According to GGA-PBE, Sc2NiSb2 in I-42d has a volume of 22 A^3/atom.

At the r²SCAN level, Mg3Ni5Ga2H3 in Pmmm shows a volume of 11 A^3/atom.

At the r²SCAN level, tetragonal ZrCoGaAl4 in P4/mmm, no. 123 shows a volume of 16 A^3/atom.

In the lab, CrReO4 (C2/m) shows a volume of 10.23 Å³/atom (diffraction). At the r2SCAN+U level, CrReO4 in C2/m shows a volume of 10 A^3/atom.

At the r²SCAN level, trigonal Ti3NbAl2 in P-3m1, no. 164 shows a volume of 17 A^3/atom.

At the r2SCAN+rVV10 level, orthorhombic CsZnFeTe3 in Ama2, no. 40 shows a volume of 34 A^3/atom.

At the r2SCAN+rVV10 level, orthorhombic Ba2HgP2 in Cmc2_1, no. 36 shows a volume of 30 A^3/atom.

Experiment gives LiFe2F6 (P42nm) a volume of 11.34 Å³/atom (diffraction). At the GGA-PBE level, monoclinic LiFe2F6 in C2/m, no. 12 shows a volume of 12 A^3/atom.

According to r²SCAN, tetragonal SrSnN2 in I-4m2, no. 119 has a volume of 16 A^3/atom.

At the r²SCAN level, tetragonal NbNi8 in I4/mmm, no. 139 shows a volume of 11 A^3/atom.

At the GGA-PBE level, cubic Ti2OsPd in Fm-3m, no. 225 shows a volume of 15 A^3/atom.

Measurements on RbAu3Se2 (P-3m1) find a volume of 28.17 Å³/atom (diffraction). At the HSEsol level, hexagonal RbAu3Se2 in P6_3/mmc, no. 194 shows a volume of 35 A^3/atom.

According to GGA-PBE, orthorhombic V2AlB6 in Cmmm, no. 65 has a volume of 8 A^3/atom.

According to r2SCAN+rVV10, orthorhombic VNBr2 in Pmmn, no. 59 has a volume of 27 A^3/atom.

According to r²SCAN, tetragonal CrNi2B4 in P4_2/mmc, no. 131 has a volume of 8 A^3/atom.

According to r²SCAN, La3Cu2Br2 in P-6m2 has a volume of 27 A^3/atom.

According to GGA-PBE, trigonal NiAs2O6 in P-31m, no. 162 has a volume of 10 A^3/atom.

According to HSE, orthorhombic Sr2CaZnSn2 in Pmc2_1, no. 26 has a volume of 31 A^3/atom.

In experiments on SrAgP (P63/mmc), the volume is 23.09 Å³/atom (diffraction). At the r²SCAN level, hexagonal SrAgP in P-6m2, no. 187 shows a volume of 24 A^3/atom.

According to GGA-PBE, tetragonal Pb2FeOsO6 in I4mm, no. 107 has a volume of 14 A^3/atom.

According to GGA-PBE, tetragonal Na4LiF5 in I4/mmm, no. 139 has a volume of 12 A^3/atom.

At the r²SCAN level, orthorhombic K2ZnP2 in Cmc2_1, no. 36 shows a volume of 25 A^3/atom.

According to r2SCAN+U, Ra2CoPdO4 in I4/mmm has a volume of 17 A^3/atom.

In the lab, CNS2F5 (P-1) shows a volume of 15.72 Å³/atom (diffraction). At the r2SCAN+D4 level, triclinic CNS2F5 in P-1, no. 2 shows a volume of 15 A^3/atom.